Calculated properties

Task: estimate the LDA (VWN) result for TiS2 (P-3m1) (-1.2% biaxial strain in the (0001) plane).
Answer: density of states N(E) averaged over approximately EF ± 0.2 eV 0.226 states/eV per atom and average Fermi velocity 3.879 10⁵ m/s

Q: What does PW91 give for LiGe (Immm)?
A: The density of states N(E) averaged over approximately EF ± 0.2 eV is 0.177 states/eV per atom and the average Fermi velocity is 6.581 10⁵ m/s.

Q: What does r2SCAN give for ScMnBC (P4mm, #99)?
A: The density of states N(E) averaged over approximately EF ± 0.2 eV is 0.351 states/eV per atom, the electron spin polarization in an energy window around EF is -9.17 % and the maximum site-projected spin moment is 2.216 Bohr magnetons.

Task: estimate the PBEsol result for CuVTeSe (Pmm2, #25).
Answer: density of states N(E) averaged over approximately EF ± 0.2 eV 0.469 states/eV per atom, average Fermi velocity 2.460 10⁵ m/s, electron spin polarization in an energy window around EF 99.96 % and maximum site-projected spin moment 1.984 Bohr magnetons

Q: What does rSCAN give for Cd₂PCl (R3̄m, #166) (keeping the Cd₂AsCl lattice)?
A: The density of states N(E) averaged over approximately EF ± 0.2 eV is 0.127 states/eV per atom.

Task: estimate the WC result for W₂NiCuAl₄ (P4/mmm, #123) (-0.8% biaxial strain parallel to (001)).
Answer: density of states N(E) averaged over approximately EF ± 0.2 eV 0.899 states/eV per atom

Task: estimate the PBEsol result for Fe₃NiB₂ (Fmm2, #42) ([100], [010] shear strain component = +2.4%).
Answer: density of states N(E) averaged over approximately EF ± 0.2 eV 0.748 states/eV per atom, electron spin polarization in an energy window around EF -17.66 %, maximum site-projected spin moment 1.970 Bohr magnetons, strain energy 2.170 meV per atom and shear component of the stress tensor 3.344 GPa

Task: estimate the PW91 result for PbVCSn (P3m1, #156).
Answer: density of states N(E) averaged over approximately EF ± 0.2 eV 0.805 states/eV per atom, average Fermi velocity 2.400 10⁵ m/s, electron spin polarization in an energy window around EF 52.37 % and maximum site-projected spin moment 1.399 Bohr magnetons

Task: estimate the r2SCAN result for TaSi (Cmmm, #65).
Answer: density of states N(E) averaged over approximately EF ± 0.2 eV 0.388 states/eV per atom, average Fermi velocity 8.817 10⁵ m/s, Hill shear modulus 98.32 GPa, modulus of elasticity (Hill average) 251.5 GPa, ν_VRH 0.279 and longitudinal wave speed cL in a polycrystal 5.367 km s⁻¹

Q: What does PBE give for Ru2GeSi (Pmc21)?
A: The density of states N(E) averaged over approximately EF ± 0.2 eV is 0.707 states/eV per atom.

Q: What does PBE give for half-Heusler NiMnSb (F4̄3m, #216) (uniaxially strained by +2.4% along [001])?
A: The density of states N(E) averaged over approximately EF ± 0.2 eV is 0.258 states/eV per atom, the average Fermi velocity is 7.758 10⁵ m/s, the electron spin polarization in an energy window around EF is 92.26 %, the maximum site-projected spin moment is 3.695 Bohr magnetons, the strain energy is 3.192 meV per atom and the stress along the uniaxial loading direction (positive for tension) is 2.527 GPa.
In the lab, unstrained NiMnSb (F-43m) shows an ordered moment of 3.85 μB (for Mn, XMCD sum rules).

Q: What does PBE give for HfZr₂VN₄ (Pmm2, #25) (uniaxially strained by +2.4% along [010])?
A: The density of states N(E) averaged over approximately EF ± 0.2 eV is 0.426 states/eV per atom, the electron spin polarization in an energy window around EF is 14.93 %, the maximum site-projected spin moment is 1.458 Bohr magnetons, the strain energy is 9.269 meV per atom and the stress along the uniaxial loading direction (positive for tension) is 10.71 GPa.

Q: What does r2SCAN give for CoNbO₄ (Cmmm, #65) (under 15 GPa)?
A: The density of states N(E) averaged over approximately EF ± 0.2 eV is 0.140 states/eV per atom.

Q: What does RPBE give for RuB2-type OsB₂?
A: The density of states N(E) averaged over approximately EF ± 0.2 eV is 0.208 states/eV per atom.

Q: What does vdW-DF-cx give for W2Mo3 (C2/m) (+1.5% uniaxial strain along [100])?
A: The density of states N(E) averaged over approximately EF ± 0.2 eV is 0.559 states/eV per atom.

Q: What does TPSS give for hcp Fe (P63/mmc)?
A: The density of states N(E) averaged over approximately EF ± 0.2 eV is 1.174 states/eV per atom and the average Fermi velocity is 3.745 10⁵ m/s.

Q: What does r2SCAN+rVV10 give for Nb4CN2 (I4/mmm)?
A: The density of states N(E) averaged over approximately EF ± 0.2 eV is 0.425 states/eV per atom.

Task: estimate the PBE+D3(BJ) result for TaSbCl (P3m1, #156) (under 2 GPa).
Answer: density of states N(E) averaged over approximately EF ± 0.2 eV 0.427 states/eV per atom and average Fermi velocity 5.369 10⁵ m/s

Q: What does LDA give for Cu5NiSn2 (Amm2) (-1% biaxial strain in the (010) plane)?
A: The density of states N(E) averaged over approximately EF ± 0.2 eV is 0.381 states/eV per atom and the average in-plane normal stress (+ tensile, − compressive) is -1.831 GPa.

Q: What does PBEsol give for Ti₄CN (I4̄m2, #119)?
A: The density of states N(E) averaged over approximately EF ± 0.2 eV is 0.522 states/eV per atom.

Q: What does rev-vdW-DF2 give for hcp Pd (+2% biaxial strain parallel to (101̄0))?
A: The density of states N(E) averaged over approximately EF ± 0.2 eV is 2.285 states/eV per atom, the average Fermi velocity is 2.540 10⁵ m/s and the average in-plane normal stress (+ tensile, − compressive) is 4.354 GPa.

Q: What does PBEsol give for CoIrAl₂ (Fm3̄m, #225) (keeping the LiIrAl₂ lattice)?
A: The density of states N(E) averaged over approximately EF ± 0.2 eV is 0.451 states/eV per atom, the average Fermi velocity is 3.266 10⁵ m/s and the maximum site-projected spin moment is 0.010 Bohr magnetons.

Task: estimate the WC result for NbSi₄C₃Ge₂ (P3m1, #156) (under 6 GPa).
Answer: density of states N(E) averaged over approximately EF ± 0.2 eV 0.364 states/eV per atom

Task: estimate the PBEsol result for Cu₂MnSn (Cmcm, #63) (-1.5% biaxial strain parallel to (100)).
Answer: density of states N(E) averaged over approximately EF ± 0.2 eV 0.503 states/eV per atom, electron spin polarization in an energy window around EF -19.87 %, maximum site-projected spin moment 3.123 Bohr magnetons, strain energy 4.364 meV per atom and average in-plane normal stress (+ tensile, − compressive) -2.989 GPa
Experimentally, unstrained Cu2MnSn (Heusler, Fm-3m) has an ordered moment of 4.1 μB (for Mn).